| crystal | symmetry | system | functional | remark | result | lab value |
|---|---|---|---|---|---|---|
| calcium ferrite-type CaAl2O4 | Pnma | - | GLLB-SC | - | directionally averaged hole effective mass (harmonic mean) 1.528 m₀ | - |
| Rb2KCu3P2 | R-3m | - | MACE-MPA-0 (machine-learned potential) | - | V/N 26 Å³ per atom | - |
| HfPd$_{3}$Si$_{5}$ | Imm2, #44 | - | LAK | doubtful: it includes the strain energy of another functional's geometry | ΔH$_{f}$ -0.1 eV/atom | - |
| CoAl$_{2}$SO$_{8}$ | Cmmm, #65 | -0.8% biaxial strain in the (001) plane | DFT-PBEsol | - | near-Fermi-level density of states (DOS, window half-width ≈ 0.4 eV) 0.234 states/eV per atom; degree of spin polarisation around E$_{F}$ -60.05 %; maximum local spin moment 0.670 μ_B; strain energy per atom 1.598 meV per atom; average in-plane stress (tensile positive) -3.517 GPa | - |
| IrCuZn$_{6}$ | Pmm2, #25 | - | DFT-PBEsol | - | lowest ω$_{opt}$(Γ) (< 0 if imaginary) 85.66 1/cm | - |
| AsS | P63mc | - | PET-OMat-S (machine-learned potential) | doubtful: it includes the strain energy of another functional's geometry | energy per atom referenced to the C2/c structure 474.0 meV per atom | - |
| CdGeAs$_{2}$ | Ama2, #40 | - | DFT-PBEsol | - | near-Fermi-level density of states (DOS, window half-width ≈ 0.4 eV) 0.208 states/eV per atom | - |
| EuCuAs | I4$_{1}$md, #109 | - | DFT-r2SCAN | - | total magnetic moment per atom 2.3 μ_B/atom | EuCuAs (hexagonal Ni2In-type, P63/mmc): saturation moment per atom = 2.333 μB (single crystal, in a saturating field, 2 K, vibrating sample magnetometry) |